{"formula": "orthorhombic Ca3GeO", "sg": "Imma", "case": "(001) plane strained biaxially by +1.5%", "lab value": "Ca3GeO (Imma): optical gap = 0.8 eV (from a Tauc plot for a direct gap, at room temperature, by diffuse reflectance, on a pressed powder)", "xc": "TASK", "calculated Eg (direct) [eV]": 0.866}
{"formula": "rhombohedral Sb2Se2Te", "sg": "R3m", "case": "+2.4% uniaxial deformation along [1-100]", "xc": "HSE06+D3(BJ)", "calculated Eg (direct) [eV]": 0.405, "strain energy [meV/atom]": 3.147, "uniaxial stress (+ tensile, − compressive) [GPa]": 1.728}
{"formula": "Mg5S4Te", "sg": "I-4m2", "case": "-1% biaxial strain in the (001) plane", "xc": "LDA", "calculated Eg (direct) [eV]": 1.715}
{"formula": "monoclinic lithium cadmium indium selenide (LiCdInSe3)", "sg": "Cm", "case": "(001) plane strained biaxially by +1.2%", "xc": "MN15-L", "calculated Eg (direct) [eV]": 1.657}
{"formula": "orthorhombic barium titanium oxide (Ba3Ti2O7)", "sg": "Fmm2", "case": "-2.25% uniaxial deformation along [010]", "xc": "vdW-DF2", "calculated Eg (direct) [eV]": 2.723}
{"formula": "trigonal mercury zinc selenide (HgZn5Se6)", "sg": "P3m1", "case": "in the HgZn5S6 lattice", "xc": "HSE", "calculated Eg (direct) [eV]": 1.717}
{"formula": "tetragonal BiCuSeO", "sg": "P4/nmm", "xc": "r2SCAN0", "calculated Eg (direct) [eV]": 2.315}
{"formula": "CsKLi2O2", "sg": "Cm", "xc": "GGA-PBEsol", "calculated Eg (direct) [eV]": 2.137}